Computed values

Compound	Symmetry	Case	Method	Cell volume per atom [A^3/atom]	experiment
zircon-type hafnium silicate	-	-	DFT (PBEsol)	10.8	volume 10.73 Å³/atom (diffraction)
NiCs2Ge2O6	C2221, No. 20	-	PBE+U	18.2	-
Cd2SSe	P4/mmm, No. 123	-	rSCAN	21.7	-
SiGe	Pnnm, No. 58	-	GFN1-xTB (tight binding)	23.2	-
Sn3S2Se2Te2	P3m1	-	r2SCAN+D3(BJ)	27.1	-
beta-zirconium monosilicide	Cmcm, No. 63	uniaxial [100] strain of +1.5%	r2SCAN meta-GGA	17.7	unstrained ZrSi (Cmcm): volume 17.49 Å³/atom (diffraction)
CdPb5Se6	P-3m1, No. 164	pressurized to 2 GPa	DFT (PBEsol)	26.4	-
AgPd2Sr2	C2/c, No. 15	-	DFT (PBEsol)	23.5	-
Cu4Au5Ge2Sb	P3m1, No. 156	-	DFT (PBEsol)	16.4	-
YPdAl5	P4/mmm	+0.5% uniaxial strain along [100]	DFT (PBEsol)	18.0	-
h-Al2Ti	-	pressurized to 1.5 GPa	EAM (force field)	16.7	Al2Ti (Cmmm) at ambient pressure: volume 16.09 Å³/atom (diffraction)
NiPdYBaO5	P4mm, No. 99	-	SOGGA	12.5	-
Ga2In	I4/mmm, No. 139	uniaxial [100] strain of +3%	DFT (PBEsol)	20.5	-
P (phosphorus)	Pa-3, No. 205	pressurized to 6 GPa	DFT-LDA	13.4	P (Cmce) at ambient pressure: volume 19.03 Å³/atom (293 K, diffraction)
C6H6N4O2	P-1	-3% biaxial strain in the (001) plane	PET-OMAD-S+D3(BJ) (machine-learned potential)	8.6	unstrained C6H6N4O2 (P-1): volume 9.31 Å³/atom (153 K, diffraction)
NbTlNa2O4	I-42m, No. 121	+2% (110) biaxial strain	DFT (PBEsol)	16.5	-